Simulation summary

zinc-blende ZnS (space group F-43m), +2.4% biaxial strain in the (001) plane, other dimensions held | GGA-PBEsol (remark: without LO-TO splitting) | highest optical phonon frequency at Γ 257 1/cm; vs lab value: unstrained ZnS (F-43m): highest zone-centre phonon 277 cm⁻¹ (Raman scattering at room temperature)
nickel bromide (NiBr<sub>2</sub>), nanosheet, cell parameters taken from NiCl<sub>2</sub> | PW91+U (remark: without LO-TO splitting) | highest optical phonon frequency at Γ 252 1/cm
zinc-blende silicon carbide, +2% [001] uniaxial strain | MACE-MPA-0 (machine-learned potential) (remark: without LO-TO splitting) | highest optical phonon frequency at Γ 738 1/cm; vs lab value: unstrained SiC (3C (zinc blende), F-43m): highest zone-centre phonon 797.5 cm⁻¹ (292 K, FTIR reflectance)
HfMo2 (space group Fd-3m) | SevenNet-l3i5 (machine-learned potential) (remark: without LO-TO splitting) | highest optical phonon frequency at Γ 235 1/cm